Computed values

[evGW@r2SCAN] BeZnSeTe (No. 156): calculated band-gap energy = 3.02 eV
[HSE06] Ba2SbSnP (No. 11): calculated band-gap energy = 0.41 eV
[CAM-B3LYP] Cs2IBr3 (Cm) (remark: doubtful: the step to a band edge, which was taken from another method's bands, may not hold here): calculated band-gap energy = 5.92 eV
[OFR2] half-Heusler TiNiGe (F-43m): calculated band-gap energy = 0.69 eV
[HISS] scheelite-type scandium orthovanadate (0 0 1), 10.6 Å film: calculated band-gap energy = 4.85 eV; vs experiment: bulk ScVO4 (I41/amd): optical gap 3.49 eV (77 K, lowest band of the luminescence excitation spectrum)
[HSE06] Au4Ag3Al (1 1 0) (No. 123), 8.4 Å film: calculated band-gap energy = 0.00 eV
[r2SCAN+SOC] RhCu5 (P4/mmm): calculated band-gap energy = 0.00 eV
[r2SCAN] ZrTaNi2Ge4 (No. 99): calculated band-gap energy = 0.00 eV
[HSE06] SrIrNiZn, (11-20)-oriented film, about 8 Å thick, with Co for the outermost Ir: calculated band-gap energy = 0.00 eV
[rVV10] RuI3 (ruthenium triiodide) (No. 162): calculated band-gap energy = 0.00 eV
[r2SCAN] Nb8Ir (Fmmm): calculated band-gap energy = 0.00 eV
[PBEsol] In2TeS (1 1 0) (No. 31), 15.6 Å film (remark: doubtful): calculated band-gap energy = 0.71 eV
[HSE06] MgSc4PtCu2 (R-3m), (10-10) surface, 4.0 Å film: calculated band-gap energy = 0.00 eV
[PBEsol] GdTe2 (gadolinium ditelluride) (No. 129), (1 0 0)-oriented surface, 11.0 Å film: calculated band-gap energy = 0.00 eV
[PBEsol] Ba2Ca2Sn2As3P (No. 8): calculated band-gap energy = 0.41 eV
[HISS] Ti2GaN (R3m), (11-20) surface, 5.9 Å film: calculated band-gap energy = 0.00 eV
[HSE06] Sc2Te3 (R-3), (11-20) surface, 7.0 Å film: calculated band-gap energy = 1.77 eV
[HSEsol] Ti3Ru3Ni2Al2 (0 1 0) (No. 38), 6.2 Å film: calculated band-gap energy = 0.00 eV
[HSE06] Al3BAs4 (No. 8): calculated band-gap energy = 1.54 eV
[PBEsol+DMFT] Ni4Pd3Al (No. 69): calculated band-gap energy = 0.00 eV
[M08-SO] Cs2AgCoCl6 (No. 164): calculated band-gap energy = 5.85 eV
[HSE06] MgY2Rh3 (P-3m1): calculated band-gap energy = 0.00 eV
[TPSS] FeB4 (iron tetraboride) (No. 58): calculated band-gap energy = 0.00 eV; vs experiment: band gap 0 eV (a metal, no gap)
[PBEsol] La3IrPt2 (C2/m), (100) surface, 6.9 Å film: calculated band-gap energy = 0.00 eV
[MS1] AgPbSeF (1 0 0) (No. 129), 12.3 Å film: calculated band-gap energy = 1.52 eV
[EV93] Cd3ZnS3Te (0 1 0) (No. 8), 4.1 Å film: calculated band-gap energy = 2.62 eV
[HISS] CaNbB4, (11-20)-oriented film, about 8 Å thick, with Ba for the outermost Ca: calculated band-gap energy = 0.00 eV
[HSEsol] Ta2MoMn (1 1 0) (No. 123), 6.6 Å film: calculated band-gap energy = 0.00 eV
[optB88-vdW] Ag3Al7, (110)-oriented film, about 12 Å thick ({551} on the underlying cubic axes): calculated band-gap energy = 0.00 eV
[SOGGA11] RhNi3Se8 (No. 164): calculated band-gap energy = 0.00 eV
[HSE12] wurtzite-derived Mg2SbN3 (1 0 0) (No. 36), 15.4 Å film: calculated band-gap energy = 3.13 eV
[PBEsol] Y2Pt (0 0 1) (No. 62), 8.7 Å film: calculated band-gap energy = 0.00 eV